Formula, Symmetry, System, Functional, Average volume per atom [Å^3/atom], measured
Cu16Rh4TiTa3, P-43m, at 2 GPa, SevenNet-l3i5 (machine-learned potential), 13, -
MgSnPb2Te4, R-3m, -, DFT (r2SCAN), 32, -
GaInPAs, Cm, -, DFT-LDA, 24, -
Zr2TeSe, P-6m2, -, DFT (r2SCAN), 22, -
C6H4BCl3N2Se, C2/m, -, r2SCAN+rVV10, 14, "volume 14.43 Å³/atom (296 K, diffraction)"
AlGa7TeSe7, P3m1, -, rev-vdW-DF2, 26, -
AlGa7Te2Se6, P3m1, uniaxial strain ∥ [1-100]: +1%, PET-MAD-S 1.6+D3(BJ) (machine-learned potential), 26, -
BiY2Se, Fd-3m, -, DFT (r2SCAN), 28, -
Zn4Cd3S3Te4, R3m, -, Stillinger-Weber (force field), 26, -
Al5Ni2RhCo2, Amm2, -, PET-OMat-S (machine-learned potential), 12, -
HgSb2SeSCl2, Cm, -2% equibiaxial strain in (100), DFT (PBEsol), 26, -
CdGeSe, P3m1, -, DFT-LDA, 21, -
S, P21/c, -2.4% equibiaxial strain in (100), rev-vdW-DF2, 23, unstrained S (P21/c): volume 26.50 Å³/atom (diffraction)
LiTi3O6, Cm, -, DFT (r2SCAN), 10, -
InK2AsI6, R3, -, PET-OMAD-S (machine-learned potential), 41, -
Ga5CoY, P4/mmm, -, mBEEF, 17, -
AlFe5Ti6, Immm, at 8 GPa, DFT (PBEsol), 12, -
SnSi2O6, C222, -1.2% equibiaxial strain in (001), DFT (PBEsol), 16, -
Au2La3Si4, C2/m, -, HSEsol, 22, -
RuRbS2, C2/c, at 1.5 GPa, MACE-MPA-0 (machine-learned potential), 25, -
Mg5CaSe6, C2/m, +0.8% equibiaxial strain in (100), WC, 22, -
LiPt4Sc5, P4/mmm, -0.8% equibiaxial strain in (001), PET-OMAD-S (machine-learned potential), 18, -
rock-salt ScP, Fm-3m, -, MACE-MPA-0 (machine-learned potential), 19, volume 18.74 Å³/atom (diffraction)
NaMg5, P6/mmm, -, SevenNet-l3i5 (machine-learned potential), 27, -